Simulation summary

r2SCAN+D4 gives Cd3Hg3Se2STe3 [Cm] a ΔEf of -0.39 eV/atom.
rev-vdW-DF2 gives TlF-II a theoretical Eg of 2.91 eV.
GGA-PBEsol predicts that CrVO4-type InVO4 has a mean electronic dielectric constant ε∞ of 4.138 and an orientationally averaged refractive index in the long-wavelength limit of 2.034.
GGA-PBEsol predicts that Bi substituting for Sn in CeCoSn [P4/nmm] (12.5% Bi) has an a of 4.432 Å, a c lattice constant of 6.647 Å, a mean distance between the dopant and its 4 nearest neighbours of 2.744 Å and a volume change per atom of 0.911 %.
GGA-PBE gives the RuCuAl4(100) surface [P4/nmm] (film 4.1 angstroms in thickness) a surface energy γ of 1.31 J/m^2.
GGA-PBEsol predicts that a neutral Al vacancy in TiRhCoAl [P4mm] (32-atom simulation cell) has a density of states within about 0.4 eV of the Fermi energy of 0.548 states/eV per atom.
r2SCAN+D3(BJ) predicts that a sheet of La2TeI2 [R-3m] (2 layers) has a density of states within about 0.2 eV of the Fermi energy of 0.456 states/eV per atom.
MACE-MPA-0 (machine-learned potential) gives a neutral Mo vacancy in 2H-MoS2 [P63/mmc] (supercell size: 24 atoms, chemical potential limit: S-rich) (remark: doubtful: it includes the strain energy of another functional's geometry) an E_form of 3.02 eV.
PBE+SOC gives SnPbSi6 [R3m] (remark: doubtful: it includes the strain energy of another functional's geometry) a ΔEf of 0.25 eV/atom.
GGA-PBEsol predicts that a neutral Ag vacancy (site 2 of 2) in Ag2Cu3Se4 [P-43m] (36-atom cell) has an average outward movement of the atoms coordinating the defect site of -0.289 Å and a maximum host-atom displacement of 0.289 Å.
r2SCAN+SOC gives Ru5Rh2 [C2/m] (remark: doubtful: it includes the strain energy of another functional's geometry) a ΔEf of 0.07 eV/atom.
HSE06@PBE gives the NaBiS2(11-20) surface [R-3m] (film 12.2 angstroms in thickness) a theoretical Eg (direct) of 2.398 eV. In experiments on NaBiS2 (alloy, Fm-3m), the band gap is 1.4 eV (nanostructure, optical absorption).
HSE gives the chalcopyrite CuInS2(110) surface (film 3.9 angstroms in thickness) a VBM depth below vacuum of 6.07 eV. Experiment gives CuInS2 (I-42d) an ionisation energy of 5.05 eV.
PET-OMat-S (machine-learned potential) gives Li6VBr7Cl [I4mm] a compression modulus of 23 GPa.
GGA-PBEsol predicts that the Bi2O2Se(101) surface [I4/mmm] (film 11.1 angstroms in thickness) has a surface energy γ of 0.52 J/m^2.
r²SCAN predicts that the Mg3P2(11-20) surface [P-3m1] (film 12.4 angstroms in thickness) (remark: doubtful: it includes the strain energy of another functional's geometry) has a surface energy γ of 0.97 J/m^2.
TPSS predicts that Au has a volume of 17.5 Å³ per atom. As measured, it has a volume of 16.88 Å³/atom (293 K, diffraction).
PBE+D3 gives CdP2 [I4122] a theoretical widest gap in the density of states around EF of 0.639 eV and a theoretical ε(lowest unoccupied) − ε(highest occupied) of 0.639 eV. As measured, CdP2 (phase not stated) has a band gap of 2.02 eV.
GGA-PBEsol predicts that Li [Cmcm] has a crystal density of 0.570 g/cm³, a mean nearest-neighbor separation of 3.052 Å and an average distance d_avg from Li to the 12 nearest atoms of 3.059 Å. Measurements on Li (Im-3m) find a density of 0.531 g/cm³ (293 K, macroscopic).
GGA-PBE gives the GeSiN2O(010) surface [Cm] (film 6.0 angstroms in thickness) a mean nearest-neighbor separation of 1.701 Å, a slab thickness between the outermost nuclei of 5.669 Å and a shortest interatomic contact of 1.640 Å.
GGA-PBEsol predicts that the (11-20) surface of Li2CdSnGe2 [R3m] (4.5 Å film) has a VBM depth below vacuum of 3.79 eV.
HSE06@PBE predicts that the rosiaite-type CaSb2O6(11-20) surface (film 10.5 angstroms in thickness) has a VBM depth below vacuum of 8.56 eV.
GGA-PBE predicts that cubic InN has an a of 5.052 Å, a crystal density of 6.638 g/cm³, a mean nearest-neighbor separation of 2.187 Å and an average distance d_avg from In to the 4 nearest atoms of 2.187 Å. In the lab, it shows a = 4.974 Å (zincblende) and a density of 6.97 g/cm³ (cubic, X-ray).
GGA-PBE gives a neutral F vacancy in BaCdPF [P4/nmm] (32-atom simulation cell, with respect to the elemental phases) an E_form of 6.13 eV.